r2SCAN predicts that Hf<sub>2</sub>Zr<sub>4</sub>B<sub>3</sub>C (space group C2, no. 5) has a lattice constant a of 5.890 Å, a lattice constant b of 10.15 Å, a lattice constant c of 5.883 Å, a density of 7.683 g/cm³, a mean distance to the nearest neighbour of 2.348 Å and a β of the conventional cell of 109.6 °. r2SCAN+D3(BJ) gives ZrMoS<sub>4</sub> (space group Pmmn, no. 59) a lattice constant a of 3.339 Å, a lattice constant b of 12.10 Å, a lattice constant c of 5.910 Å, a density of 4.388 g/cm³, a mean distance to the nearest neighbour of 2.448 Å and a shortest distance from Mo to its first shell of neighbours of 2.424 Å. r2SCAN predicts that ZnSnBi<sub>2</sub> (space group I-42d, no. 122) (-0.75% [001] uniaxial strain) has a lattice constant a of 6.522 Å, a lattice constant c of 13.03 Å, a density of 7.218 g/cm³, a mean distance to the nearest neighbour of 2.775 Å, a shortest distance from Zn to its first shell of neighbours of 2.724 Å and a longest distance from Zn to its first shell of neighbours of 2.724 Å. r2SCAN gives WPtCd (space group P4/nmm, no. 129) a lattice constant a of 2.800 Å, a lattice constant c of 12.92 Å, a density of 16.11 g/cm³, a mean distance to the nearest neighbour of 2.752 Å, a shortest distance from Cd to its first shell of neighbours of 2.800 Å and a longest distance from Cd to its first shell of neighbours of 3.270 Å. r2SCAN gives Ru<sub>4</sub>NiPd<sub>3</sub>P<sub>4</sub> (space group P-43m, no. 215) a lattice constant a of 5.510 Å, a density of 8.994 g/cm³ and a mean distance to the nearest neighbour of 2.366 Å. r2SCAN predicts that InAl2GaAs2Sb2 (space group Pm) has a lattice constant a of 6.984 Å, a lattice constant b of 4.255 Å, a lattice constant c of 7.350 Å, a density of 4.803 g/cm³, a mean distance to the nearest neighbour of 2.538 Å and a β of the conventional cell of 90.07 °. r2SCAN gives Ti<sub>4</sub>CoCu<sub>3</sub> (space group P4mm, no. 99) a lattice constant a of 4.310 Å, a lattice constant c of 5.960 Å, a density of 6.617 g/cm³ and a mean distance to the nearest neighbour of 2.526 Å. r2SCAN gives Hg<sub>2</sub>Ge<sub>2</sub>P<sub>3</sub>As (space group C2, no. 5) a lattice constant a of 12.42 Å, a lattice constant b of 5.771 Å, a lattice constant c of 5.802 Å, a density of 6.420 g/cm³, a mean distance to the nearest neighbour of 2.405 Å and a β of the conventional cell of 117.4 °. r2SCAN+D3(BJ) gives gamma-InSe (space group R3m) (+1.2% biaxial strain in the (0001) plane) a lattice constant a of 4.072 Å, a lattice constant c of 25.08 Å, a density of 5.363 g/cm³, a mean distance to the nearest neighbour of 2.656 Å, a shortest distance from In to its first shell of neighbours of 2.656 Å and a longest distance from In to its first shell of neighbours of 2.789 Å. In experiments on unstrained InSe (rhombohedral, R3m), the density is 5.59 g/cm³. In experiments on unstrained InSe (γ, R3m), a = 4.002, c = 24.961 Å (single crystal). r2SCAN predicts that NbSe4 (space group P4/mcc) has a lattice constant a of 5.958 Å, a lattice constant c of 6.452 Å, a density of 5.927 g/cm³ and a mean distance to the nearest neighbour of 2.559 Å. r2SCAN predicts that Li<sub>2</sub>BaAsP (space group I4mm, no. 107) has a lattice constant a of 4.496 Å, a density of 4.073 g/cm³ and a mean distance to the nearest neighbour of 2.694 Å. r2SCAN predicts that rutile TiO2 (space group P42/mnm) (at 2.5 GPa) has a lattice constant a of 4.577 Å, a lattice constant c of 2.948 Å, a density of 4.295 g/cm³, a mean distance to the nearest neighbour of 1.944 Å and a mean distance from the Ti site to its 6 nearest neighbours of 1.952 Å. When TiO2 (P42/mnm) at ambient pressure is measured, a = 4.59, c = 2.96 Å (powder, X-ray diffraction). When TiO2 (rutile, P42/mnm) at ambient pressure is measured, the density is 4.2 g/cm³.